Computed values

formula & symmetry & experiment & method & remark & bulk modulus [GPa] \\
\hline
ZrNiSn half-Heusler & - & - & vdW-DF2 & - & 102 \\
MnSiO3 & P21/c & bulk modulus = 102 GPa (clinopyroxene P21/c) & r²SCAN0 & - & 86 \\
cubic RbCaF₃ & - & bulk modulus = 50.33 GPa (perovskite, 298 K, adiabatic, ultrasonic pulse) & rev-vdW-DF2 & - & 52 \\
hematite (Fe₂O₃) & - & bulk modulus = 206.6 GPa (corundum) & revPBE & - & 163 \\
Mn₅Si₃O₁₂ & Ia-3d & bulk modulus = 151.6 GPa (garnet, single crystal, K0' = 6.4, high-pressure X-ray diffraction) & r²SCAN+D3 & D3 may have made this false & 160 \\
LaFe4Sb12 & Im-3 & bulk modulus = 89 GPa (skutterudite, 298 K, 99% dense) & optB88-vdW & - & 86 \\
mcconnellite (CuCrO₂) & - & bulk modulus = 156 GPa (3-layer polytype, powder, synchrotron XRD in diamond anvil cell) & vdW-DF3-opt2 & - & 155 \\
Rh & - & bulk modulus = 270.4 GPa (300 K) & optB86b-vdW & - & 278 \\
ulexite (NaCaB₅O₆(OH)₆·5H₂O) & - & - & vdW-DF3-opt2 & - & 43 \\
1T-VSe₂ & P-3m1 & bulk modulus = 46.5 GPa (1T trigonal, 300 K, high-pressure powder x-ray diffraction) & HSE06+D3 & - & 52 \\
MnB₄ & P2₁/c & bulk modulus = 254 GPa (monoclinic, Peierls-distorted, synchrotron powder X-ray diffraction in diamond anvil cell) & optB88-vdW & - & 265 \\
L12 LiAl₃ & - & - & B3LYP & - & 58 \\
HgIn₂Te₄ & I-42m & bulk modulus = 29.9 GPa (defect stannite, single crystal, ultrasonic pulse superposition) & BEEF-vdW & - & 22 \\
LiGaO2 & Pna21 & - & r2SCAN & - & 95 \\
MnWO4 & P2/c & bulk modulus = 131 GPa (single crystal, high-pressure single-crystal diffraction of Macavei and Schulz) & vdW-DF-cx, under hydrostatic pressure & - & 130 \\
alunite (KAl₃(SO₄)₂(OH)₆) & - & - & AM05 & - & 54 \\
zinc-blende BAs & - & bulk modulus = 148 GPa (cubic) & B3LYP & - & 132 \\
filled skutterudite LaRu₄P₁₂ & - & bulk modulus = 172 GPa (powder, high-pressure synchrotron XRD) & r2SCAN & - & 173 \\
rock-salt BaSe & Fm-3m & bulk modulus = 43.4 GPa & LAK & - & 39 \\
ferroelectric LiNbO₃ & R3c & bulk modulus = 115.4 GPa (single crystal, 298 K, constant E, Reuss value from measured single-crystal elastic constants) & AM05 & - & 106 \\
zircon-type ZrSiO₄ & - & bulk modulus = 229.3 GPa (single crystal, 295 K, Voigt-Reuss-Hill average of measured adiabatic elastic constants) & BLYP & - & 194 \\
rock-salt VN & Fm-3m & VN (Fm-3m): bulk modulus = 267.7 GPa (film, from elastic constants measured by line-focus acoustic microscopy) & revPBE+D3 & - & 345 \\
spinel ZnCr₂O₄ & - & bulk modulus = 183.1 GPa (spinel) & vdW-DF2 & - & 161 \\
Mn7SiO12 & I41/acd & - & PBE+U & - & 152 \\
Bi2MnTe4 & R-3m & - & r²SCAN, Reuss's bound, as under hydrostatic pressure & - & 19 \\
cubic perovskite KNbO₃ & - & KNbO3 (Amm2): bulk modulus = 142 GPa (high-pressure X-ray diffraction) & optB86b-vdW & - & 185 \\
monoclinic As₂Te₃ & - & bulk modulus = 24 GPa (powder, high-pressure X-ray diffraction) & vdW-DF2, Reuss's bound, as under hydrostatic pressure & - & 16 \\
Ag & - & bulk modulus = 104 GPa (single crystal, 300 K, ultrasonic pulse-echo) & HSE06 & - & 87 \\
HoPO₄ & I4₁/amd & bulk modulus = 152 GPa (zircon, single crystal, 300 K, high-pressure single-crystal XRD) & BEEF-vdW & - & 135 \\
zinc-blende CdS & - & CdS (hexagonal, P63mc): bulk modulus = 59 GPa (293 K, polycrystal average from single-crystal data) & HSE06 & - & 59 \\
LiSrAlF₆ & P-31c & - & MS2 & - & 67 \\
Cs2W3O9(TeO3) & P63 & - & BEEF-vdW, Reuss's bound, as under hydrostatic pressure & - & 34 \\